Experiment gives Bi2O2Se (I4/mmm) a formation enthalpy of -437.7 kJ/mol (298 K, temperature dependence of measured decomposition pressure). At the SevenNet-0 (machine-learned potential) level, bismuth oxyselenide [I4/mmm, No. 139] shows a heat of formation of -1.02 eV/atom.

According to PBE, RuWO₄ [P4̄2₁m, No. 113] (remark: doubtful: it includes the strain energy of another functional's geometry) has a heat of formation of -1.60 eV/atom.